{"formula": "Sc4Pd3Zn", "sg": "P4/mmm", "xc": "DFT (r2SCAN)", "remark": "doubtful", "density of electronic states g(E) within roughly 0.2 eV on either side of the Fermi level [states/eV per atom]": 0.586}
{"formula": "Mg3La2LuN3O3", "sg": "C2/m", "xc": "DFT (r2SCAN)", "calculated direct gap E_g,dir [eV]": 1.446}
{"formula": "B2 TiAu", "sg": "Pm-3m", "case": "at 7.5 GPa", "lab value": "TiAu (Pm-3m) at ambient pressure: volume 17.23 Å³/atom (diffraction)", "xc": "CHGNet 0.3.0 (machine-learned potential)", "V/N [A^3/atom]": 16.4}
{"formula": "ZrAu4", "sg": "No. 87", "case": "under biaxial strain of +1% in the (001) plane", "xc": "DFT (r2SCAN)", "relative change in the (001) interplanar spacing [%]": -1.550}
{"formula": "BaZrPd2Sb2", "sg": "P-3m1", "xc": "LAK", "density of electronic states g(E) within roughly 0.2 eV on either side of the Fermi level [states/eV per atom]": 0.429}
{"formula": "NaMoTl2F6", "sg": "No. 225", "xc": "DFT (LDA)", "remark": "doubtful: it includes the strain energy of another functional's geometry", "enthalpy of formation [eV per atom]": -2.30}
{"formula": "SrAu3", "sg": "No. 166", "xc": "PBEsol+D3(BJ)", "remark": "doubtful: it includes the strain energy of another functional's geometry", "enthalpy of formation [eV per atom]": -0.40}
{"formula": "ordered Na0.8Li0.2I", "sg": "No. 166", "xc": "SevenNet-0 (machine-learned potential)", "elastic stiffness c44 [GPa]": 8.56, "Poisson's ratio ν_H in the Hill approximation": 0.307, "speed of sound (longitudinal, polycrystalline) [km s⁻¹]": 2.535, "isotropic aggregate V_S [km s⁻¹]": 1.337, "elastic-constant Debye temperature T_D [K]": 138.7}